Simulation summary

According to PET-MAD-S 1.6 (machine-learned potential), Cd4SSeTe2 (space group P2/m) has a volume of 24.8 Å³ per atom.
At the DFT-PBEsol level, Ruddlesden–Popper KLaTiO4 (+1.6% biaxial strain in the (001) plane) shows a volume of 14.2 Å³ per atom. Experiment gives unstrained KLaTiO4 (P4/nmm) a volume of 14.20 Å³/atom (298 K, diffraction).
According to SevenNet-l3i5 (machine-learned potential), the nickel aluminum germanide Ni9Al2Ge (space group P-3m1) has a volume of 11.3 Å³ per atom.
At the DFT-PBEsol level, WMoSi4 (space group C2/m) (-1.5% uniaxial strain along [001]) shows a volume of 13.2 Å³ per atom.
According to DFT (LDA), Ge5Si3 (space group P3m1) has a volume of 21.2 Å³ per atom.
According to GFN1-xTB (tight binding), Al3InP4 (space group P-43m) (+1% uniaxial strain along [001]) has a volume of 22.7 Å³ per atom.
According to DFT-PBE, MnFe3Pd2Pt2 (space group P4mm) has a volume of 14.2 Å³ per atom.
According to rigid-ion Morse (force field), ZrGe3O8 (space group Cm) has a volume of 11.4 Å³ per atom.